At the HSE06@PBE level, tetragonal Ga$_{2}$InP$_{3}$ in I-4m2 (strained +4.5% in shear between [100] and [001]) shows a calculated E$_{gap}$ of 1.8 eV.
According to r2SCAN, Tl6TeO6 in R-3 (+0.75% uniaxial strain along [1-100]) has a calculated E$_{gap}$ of 1.8 eV.
According to GFN1-xTB (tight binding), trigonal MoNbS$_{8}$W$_{2}$ in P3m1 (P = 2 GPa) has a calculated E$_{gap}$ of 0.0 eV.
At the rev-vdW-DF2 level, monoclinic Ge$_{4}$SSe$_{2}$Te in Pm shows a calculated E$_{gap}$ of 0.5 eV.
According to PBE+D4, trigonal Al$_{3}$B$_{5}$N$_{8}$ in P3m1 has a calculated E$_{gap}$ of 0.0 eV.
At the HSE06@PBE level, trigonal S$_{4}$SnZr in P-3m1 shows a calculated E$_{gap}$ of 1.9 eV.
According to PBE, monoclinic NNbTa in Cm ((001) biaxial strain, ε = +1.5%) has a calculated E$_{gap}$ of 0.0 eV.
According to HSE06@PBE, monoclinic GeN$_{4}$Si$_{2}$ in P2$_{1}$/m has a calculated E$_{gap}$ of 5.3 eV.
According to PBEsol, rhombohedral AlCo in R-3m (↑↓↑↓ spin stacking of (0001) planes) has a calculated E$_{gap}$ of 0.0 eV. Experimentally, AlCo (Pm-3m) has a band gap of 0 eV (metallic, no gap).
According to r2SCAN, CrSi2-type Ge$_{2}$Ta (uniaxial [0001] strain of +3%, laterally clamped) has a calculated E$_{gap}$ of 0.0 eV. Measurements on unstrained Ge2Ta (C40, P6222) find a band gap of 0 eV (a metal, no gap).
At the HSEsol level, cubic FeHfO$_{6}$Sr$_{2}$ in Fm-3m (ferromagnetic order) shows a calculated E$_{gap}$ of 0.0 eV.
According to rSCAN, ZrO2 in P42/nmc has a calculated E$_{gap}$ of 4.6 eV. Measurements on it find a band gap of 5.8 eV (tetragonal).
According to r²SCAN+D4, demicheleite-(Br) (BiBrS) has a calculated E$_{gap}$ of 2.3 eV. As measured, it has an optical gap of 1.96 eV (optical absorption).
At the HSE06@PBE level, Pb3Zr2SnO9 in P4/mmm (at 4 GPa) shows a calculated E$_{gap}$ of 3.7 eV.
At the HSE06 level, HfTi2S5Se in P3m1 (on the lattice of HfZr2S5Se) shows a calculated E$_{gap}$ of 0.7 eV.
At the r2SCAN level, tetragonal Ba$_{2}$Cu$_{3}$LuO$_{6}$ in P4/mmm ((110) biaxial strain, ε = -1%) shows a calculated E$_{gap}$ of 0.0 eV.
At the GW (G0W0 from PBE) level, trigonal ordered Ga$_{0.5}$Al$_{0.5}$Sb in P3m1 shows a calculated E$_{gap}$ of 0.6 eV.
According to r2SCAN, a 2D form of Hf$_{3}$S$_{5}$Se has a calculated E$_{gap}$ of 1.6 eV.
According to HSEsol, orthorhombic HfPtSi in Pnma (under biaxial strain of +1.5% in the (001) plane, other dimensions fixed) has a calculated E$_{gap}$ of 0.0 eV.
At the PBE level, orthorhombic CoNiRu$_{2}$ in Pmmm shows a calculated E$_{gap}$ of 0.0 eV.
According to LDA, trigonal Hf$_{2}$N$_{6}$TaZr$_{3}$ in P3m1 ((0001) biaxial strain, ε = -3%) has a calculated E$_{gap}$ of 0.0 eV.
At the HSEsol level, cubic SrSnO3 in Pm-3m shows a calculated E$_{gap}$ of 3.0 eV. Measurements on SrSnO3 (orthorhombic perovskite, Pnma) find a band gap of 4.27 eV (indirect).
According to WC, tetragonal ordered In$_{0.5}$Al$_{0.5}$P in P-4m2 ([001] axis strained uniaxially by +0.5%) has a calculated E$_{gap}$ of 1.5 eV. Experiment gives In0.5Al0.5P (alloy, F-43m) a smallest direct gap of 2.69 eV (film, 5 K).
According to r2SCAN, HfSi3O8 in C2/m (on the lattice of GeSi3O8) has a calculated E$_{gap}$ of 4.3 eV.
At the HSE06@PBE level, rhombohedral MoO$_{12}$Te$_{3}$ in R-3 (under biaxial strain of +1% in the (0001) plane, other dimensions fixed) shows a calculated E$_{gap}$ of 3.0 eV.
According to r2SCAN, hexagonal Cr$_{3}$Pt in P6$_{3}$/mmc has a calculated E$_{gap}$ of 0.0 eV.
At the r²SCAN+rVV10 level, arsenopyrite (AsFeS) shows a calculated E$_{gap}$ of 0.9 eV. In experiments on it, the band gap is 0.78 eV.
At the HSE06@PBE level, rock-salt AgCl in Fm-3m (-1% biaxial strain in the (111) plane) shows a calculated E$_{gap}$ of 2.3 eV. Measurements on unstrained AgCl (Fm-3m) find a band gap of 3.2 eV (indirect).
At the WC level, tetragonal Ba$_{2}$O$_{6}$SnTa in P4/mmm ((001) biaxial strain, ε = +3.6%) shows a calculated E$_{gap}$ of 0.0 eV.
According to SCAN, monoclinic Cl$_{6}$LuY in C2 ([100] axis strained uniaxially by +0.5%) has a calculated E$_{gap}$ of 5.2 eV.
At the HSE03 level, calcite-type NNaO$_{3}$ ((0001) biaxial strain, ε = -1%) shows a calculated E$_{gap}$ of 4.7 eV.
According to SCAN, 4H-CGe in P6$_{3}$mc ((0001) biaxial strain, ε = +1%) has a calculated E$_{gap}$ of 2.4 eV.